{"formula": "SnF2 (tin difluoride)", "sg": "P4_2/mnm, no. 136", "xc": "GGA-PBE", "ρ [g/cm³]": 4.380, "average nearest-neighbor distance ⟨d_NN⟩ [Å]": 2.404, "a [Å]": 5.552, "unit cell dimension c [Å]": 3.855, "minimum pair distance r_min around Sn sites [Å]": 2.404, "expt.": "SnF2 (monoclinic, C2/c): density = 4.85 g/cm³"}
{"formula": "Mo2Se3Te", "sg": "P3m1", "case": "-2.25% biaxial strain in the (0001) plane, other dimensions held", "xc": "PBE+D3(BJ)", "average nearest-neighbor distance ⟨d_NN⟩ [Å]": 2.547, "shortest Mo–X distance (X in the first shell) [Å]": 2.512, "longest Mo–neighbour distance in the first coordination sphere [Å]": 2.694}
{"formula": "diamond (carbon)", "xc": "LDA", "V/N [Å³ per atom]": 5.5, "expt.": "volume = 5.67 Å³/atom (293 K, diffraction)"}
{"formula": "PtAg", "sg": "P63/mmc", "xc": "GGA-PBEsol", "average Fermi velocity [10⁵ m/s]": 8.510}
{"formula": "Sn3NbSe8", "sg": "P-6m2, no. 187", "xc": "r2SCAN+D3(BJ)", "N(E) within ~0.4 eV of E_F [states/eV per atom]": 0.447}
{"formula": "V2TaO6", "sg": "P4_2nm, no. 102", "xc": "PBE+U", "a [Å]": 4.661, "unit cell dimension c [Å]": 9.191}
{"formula": "TiAl (titanium monoaluminide)", "sg": "P2/m, no. 10", "xc": "r2SCAN+rVV10", "calculated bandgap [eV]": 0.00, "expt.": "TiAl (P4/mmm): band gap = 0 eV (metallic, no gap)"}
{"formula": "Sb2PAs", "sg": "P-4m2, no. 115", "xc": "GGA-PBE", "ρ [g/cm³]": 4.904, "average nearest-neighbor distance ⟨d_NN⟩ [Å]": 2.713, "a [Å]": 3.935, "unit cell dimension c [Å]": 7.641, "⟨d_NN⟩ (Sb site, 4-fold coordination) [Å]": 2.743}
{"formula": "stannite copper cadmium tin sulphide", "xc": "GGA-PBEsol", "T_m [K]": 901.1, "expt.": "melting point = 905 °C (tetragonal, incongruent (peritectic))"}
{"formula": "MgO (magnesium monoxide)", "xc": "WC", "calculated min. direct gap [eV]": 4.629, "expt.": "band gap = 7.5 eV (cubic)"}
{"formula": "bracewellite (HCrO2)", "xc": "r²SCAN", "ρ [g/cm³]": 4.334, "average nearest-neighbor distance ⟨d_NN⟩ [Å]": 1.387, "a [Å]": 9.811, "lattice parameter b [Å]": 2.988, "unit cell dimension c [Å]": 4.443, "minimum pair distance r_min around Cr sites [Å]": 1.956, "expt.": "density = 4.286 g/cm³ (bracewellite, calculated from X-ray cell), a = 9.86 Å (powder, X-ray diffraction, on the paper's own axes)"}
{"formula": "Zn4InScO7", "sg": "P63/mmc", "case": "on the lattice of Zn4InGaO7", "xc": "GGA-PBEsol", "calculated min. direct gap [eV]": 1.404}
{"formula": "Ti3PbSr2O9", "sg": "P4/mmm, no. 123", "xc": "r²SCAN", "V/N [Å³ per atom]": 12.1}
{"formula": "NbTiSi2", "sg": "Immm, no. 71", "case": "under uniaxial strain of -3.6% in the [010] direction", "xc": "GGA-PBEsol", "remark": "without LO-TO splitting", "maximum zone-center phonon frequency (no LO-TO splitting) [cm⁻¹]": 382}
{"formula": "ReTaSi", "sg": "Ima2, no. 46", "case": "ε_biax = +0.5% in the (100) plane", "xc": "PET-MAD-S 1.6 (machine-learned potential)", "strain energy [meV/atom]": 0.673, "average of the two in-plane principal stresses (tension taken as positive) [GPa]": 1.419}
{"formula": "Ge4SSe2Te", "sg": "Pm, no. 6", "xc": "rev-vdW-DF2", "harmonic mean of the directional hole effective masses [m_e]": 0.518}